DFT results

With PBEsol, we obtain for hexagonal HfSiC$_{2}$ [P6$_{3}$mc, no. 186] an electron effective mass of 0.31 m0.
Calculations on K2SbNbO6 [P4/mmm] (-2.4% biaxial strain in the (001) plane, other dimensions held) with PBEsol yield a mean nearest-neighbour distance of 2.114 Å, a shortest bond length from O to its first coordination sphere of 1.945 Å and a longest O bond length in the first coordination shell of 1.988 Å.
Calculations on chalcopyrite AgGaS$_{2}$ [I-42d, no. 122] (initialized in the I-42d phase) with PBE+D3(BJ) yield a calculated minimum direct band gap of 1.105 eV. Experimentally, it has a band gap of 2.73 eV (chalcopyrite, 300 K).
Calculations on trigonal In$_{3}$GaSe$_{4}$ [P3m1, no. 156] (uniaxially strained by +2.4% along [1-100]) with PBE+D3(BJ) yield a cell parameter a of 4.028 Å, a lattice constant c of 16.50 Å, a density of 5.309 g/cc, a mean nearest-neighbour distance of 2.619 Å, a shortest bond length from In to its first coordination sphere of 2.629 Å and a longest In bond length in the first coordination shell of 2.791 Å.
Calculations on tetragonal LaCuOTe [P4/nmm, no. 129] with PBE yield an average volume per atom of 20.7 Å³ per atom.
Calculations on rhombohedral K$_{4}$HgP$_{2}$ [R-3m, no. 166] with SevenNet-l3i5 (machine-learned potential) (remark: without LO-TO splitting) yield a highest phonon wavenumber at q = 0 (without LO–TO splitting) of 322 cm^-1. As measured, it has a highest zone-centre phonon of 341 cm⁻¹ (powder, far-infrared absorption).
With r2SCAN, we obtain for theta-Al2O3 [C2/m] (-1.5% biaxial strain in the (001) plane) an electron effective mass of 0.40 m0.
Calculations on cubic SrRuO3 [Pm-3m] with PBE yield a near-Fermi-level density of states (DOS, window half-width ≈ 0.2 eV) of 0.446 states/eV per atom, a spin polarization around the Fermi energy of -4.41 % and a largest atomic spin magnetic moment of 1.005 Bohr magnetons. Measurements on SrRuO3 (perovskite, Pnma) find an ordered moment of 1.4 μB (for Ru, neutron diffraction).
With CHGNet 0.3.0 (machine-learned potential), we obtain for naquite (FeSi) (uniaxially strained by +0.8% along [001]) a minimum optical phonon frequency ω$_{min}$ at the Γ point (imaginary modes negative) of 45.32 cm^-1.
With GFN1-xTB (tight binding), we obtain for orthorhombic GaB$_{3}$N$_{3}$P [Pmm2, no. 25] (2 GPa) a calculated minimum direct band gap of 1.206 eV.
With PBEsol, we obtain for rhombohedral BaTiO3 [R3m] (remark: without LO-TO splitting) a highest phonon wavenumber at q = 0 (without LO–TO splitting) of 519 cm^-1. When BaTiO3 (R3m) is measured, the highest zone-centre phonon is 522 cm⁻¹ (single crystal, Raman scattering).
Calculations on MnCoNiGe [F-43m] with PBEsol yield a cell parameter a of 5.691 Å, a density of 8.836 g/cc and a mean nearest-neighbour distance of 2.464 Å.
With PBE, we obtain for antiperovskite Mn3PdN [Pm-3m] (spins ferromagnetic) an average volume per atom of 12.2 Å³ per atom. As measured, Mn3PdN (Pm-3m) has a volume of 12.60 Å³/atom (diffraction).
Calculations on tetragonal Cd$_{5}$Se$_{4}$Te [I-4m2, no. 119] with PBE yield an E$_{f}$ of -0.59 eV/atom.
Calculations on TaNb2Co3 [P4/mmm] (spins alternating (110) planes) with PBEsol yield an average volume per atom of 14.0 Å³ per atom.
Calculations on Ti3Ta2VN6 [Amm2] with r2SCAN yield an average volume per atom of 9.8 Å³ per atom.
With revPBE, we obtain for orthorhombic SnHfO$_{4}$ [Cmmm, no. 65] a minimum optical phonon frequency ω$_{min}$ at the Γ point (imaginary modes negative) of 113.4 cm^-1.
Calculations on orthorhombic Eu$_{3}$Co$_{7}$Ni$_{2}$Ga$_{6}$ [Amm2, no. 38] with PBE+U yield a calculated E$_{g}$ sampled on the k-grid (possibly larger than the full-zone gap, set to 0 when less than 0.1 eV) of 0.00 eV.
Calculations on tetragonal Zr$_{2}$Ge$_{2}$SeS [P4mm, no. 99] with PET-OMAD-S (machine-learned potential) yield a minimum optical phonon frequency ω$_{min}$ at the Γ point (imaginary modes negative) of 108.1 cm^-1.
With PBE+D3(BJ), we obtain for trigonal WTiSe$_{2}$Te$_{2}$ [P3m1, no. 156] an average volume per atom of 22.7 Å³ per atom.
With optB88-vdW, we obtain for hexagonal WMoS$_{2}$Se$_{2}$ [P-6m2, no. 187] an average volume per atom of 20.0 Å³ per atom.
Calculations on rhombohedral LuGaO$_{3}$ [R3c, no. 161] with MACE-MPA-0 (machine-learned potential) yield a VRH shear modulus G of 66.80 GPa, a Young's modulus (Voigt–Reuss–Hill average) of 174.7 GPa, a c$_{11}$ of 285.4 GPa, a c$_{12}$ of 149.4 GPa, a c$_{13}$ of 89.18 GPa and a c$_{33}$ of 189.4 GPa.
With rigid-ion Morse (force field), we obtain for orthorhombic TiGeO$_{4}$ [Cmmm, no. 65] (lattice fixed to that of SnGeO$_{4}$) a bulk elastic modulus of 178 GPa.
With MACE-MPA-0 (machine-learned potential), we obtain for B20 CoSi ((001)-plane biaxial strain: +3.6%) (remark: without LO-TO splitting) a highest phonon wavenumber at q = 0 (without LO–TO splitting) of 397 cm^-1. When unstrained CoSi (P213) is measured, the highest zone-centre phonon is 420 cm⁻¹ (single crystal, infrared reflectivity).
With PBEsol, we obtain for hexagonal NbMo$_{2}$N$_{3}$ [P-6m2, no. 187] an E$_{f}$ of -0.83 eV/atom.
With PBE, we obtain for WVO4 [P21/c] an average volume per atom of 11.0 Å³ per atom.
With PBE, we obtain for alpha-Si$_{3}$N$_{4}$ [P31c, no. 159] ((0001)-plane biaxial strain: -0.75%) an average volume per atom of 10.6 Å³ per atom. In the lab, unstrained Si3N4 (P31c) shows a volume of 10.49 Å³/atom (diffraction).
With r2SCAN, we obtain for rhombohedral PdAuAgBi [R-3m, no. 166] (5 GPa) a near-Fermi-level density of states (DOS, window half-width ≈ 0.2 eV) of 0.282 states/eV per atom.
With LDA, we obtain for hexagonal SnMoS$_{4}$ [P-6m2, no. 187] ((0001)-plane biaxial strain: +1%) (remark: without LO-TO splitting) a highest phonon wavenumber at q = 0 (without LO–TO splitting) of 425 cm^-1.
Calculations on Ge4SSe3 [Pm] with GLLB-SC yield a hole conductivity effective mass (directional harmonic mean) of 1.251 m0.
With SevenNet-0 (machine-learned potential), we obtain for tetragonal TiTaCr$_{2}$C$_{2}$ [P4mm, no. 99] a c$_{44}$ of 69.79 GPa.
With SevenNet-0+D3(BJ) (machine-learned potential), we obtain for P2Se3 [P21/c] (remark: without LO-TO splitting) a highest phonon wavenumber at q = 0 (without LO–TO splitting) of 344 cm^-1.